Calculated properties

compound & space group & system & method & result & experiment \\
\hline
BaCaH2N2 & I41md & - & DFT (PBEsol) & highest phonon frequency at q = 0 for the cell used in the calculation 3257 cm^-1 & - \\
LuAlBr5Cl & P1 & - & r2SCAN+D3(BJ) & highest phonon frequency at q = 0 for the cell used in the calculation 326.9 cm^-1; mixing energy relative to LuAlCl$_6$ and LuAlBr$_6$ in the C2 structure 0.813 meV atom⁻¹ & - \\
Cu$_3$AgSi$_2$Se$_6$ & P1, triclinic & - & HSE06 hybrid DFT & highest phonon frequency at q = 0 for the cell used in the calculation 458.3 cm^-1; mixing energy relative to Cu$_2$SiSe$_3$ and Ag$_2$SiSe$_3$ in the Cmc21 structure 6.112 meV atom⁻¹ & - \\
Mg$_2$Hg$_4$SeS$_5$ & Cm, monoclinic & - & HSE06 hybrid DFT & highest phonon frequency at q = 0 for the cell used in the calculation 337.9 cm^-1; mixing energy relative to MgHg$_2$S$_3$ and MgHg$_2$Se$_3$ in the Imm2 structure 7.504 meV atom⁻¹ & - \\
MgTe & Fm-3m & - & r2SCAN meta-GGA & highest phonon frequency at q = 0 for the cell used in the calculation 145.1 cm^-1 & - \\
MoWO$_6$ & Cmm2, orthorhombic & - & r2SCAN meta-GGA & highest phonon frequency at q = 0 for the cell used in the calculation 1037 cm^-1 & - \\
Cs3RbAs4H4 & P1 & - & HSE06 hybrid DFT & highest phonon frequency at q = 0 for the cell used in the calculation 2047 cm^-1; mixing energy relative to CsAsH and RbAsH in the C2/m structure 2.675 meV atom⁻¹ & - \\
NiO & R-3m, rhombohedral & -3% strain applied along the [1-100] axis & HSE06 hybrid DFT & highest phonon frequency at q = 0 for the cell used in the calculation 564.2 cm^-1; largest on-site spin moment 1.696 μ_B; strain energy per atom 6.927 meV atom⁻¹; axial stress under uniaxial loading (tensile positive) -8.003 GPa & unstrained NiO (rhombohedral, R-3m): ordered moment 2 μB (for Ni, neutron diffraction) \\
SrY2O4 & Fd-3m & - & GAM & highest phonon frequency at q = 0 for the cell used in the calculation 541.1 cm^-1; Poisson's ratio (Voigt–Reuss–Hill average) 0.321; polycrystalline longitudinal sound velocity 5.944 km s⁻¹; shear sound speed (polycrystalline) 3.053 km s⁻¹; Debye temperature Θ$_D$ from the average sound velocity 394.6 K & SrY2O4 (Pnma): longitudinal speed of sound 6.175 km/s (polycrystal, 99% dense, ultrasonic pulse-echo), transverse speed of sound 3.479 km/s (polycrystal, 99% dense, ultrasonic pulse-echo), Debye temperature 471 K (polycrystal, 99% dense, from elastic constants, from ultrasonic speeds of sound) \\
RaBa$_2$Se$_3$ & P-3m1, trigonal & - & PET-MAD-S 1.6 (machine-learned potential) & highest phonon frequency at q = 0 for the cell used in the calculation 160.6 cm^-1 & - \\
FeAs$_2$O & Pmc2$_1$, orthorhombic & -2.4% strain applied along the [100] axis & rVV10 & highest phonon frequency at q = 0 for the cell used in the calculation 518.4 cm^-1; largest on-site spin moment 2.851 μ_B; strain energy per atom 3.718 meV atom⁻¹; axial stress under uniaxial loading (tensile positive) -2.568 GPa & - \\
cinnabar-type HgSe & P3$_1$21, trigonal & - & DFT (PBEsol) & highest phonon frequency at q = 0 for the cell used in the calculation 211.2 cm^-1 & - \\